GW (G₀W₀@PBE) gives CdSiCS [P3m1] a calculated Eg of 1.42 eV.
PBEsol gives a sheet of NbSnS₄ a formation energy of -0.53 eV per atom.
HSE06@PBE gives molybdenum sulfide selenide (MoSeS) [P6̄m2] a calculated Eg of 0.86 eV. In experiments on MoSeS (Janus 1H monolayer, P3m1), the optical gap is 1.75 eV (monolayer, 77 K, photoluminescence).
PBE gives Cd₃PBi [Cmme] (at 0.5 GPa) (remark: doubtful) a near-Fermi-level density of states (DOS, window half-width ≈ 0.2 eV) of 0.320 states/eV per atom.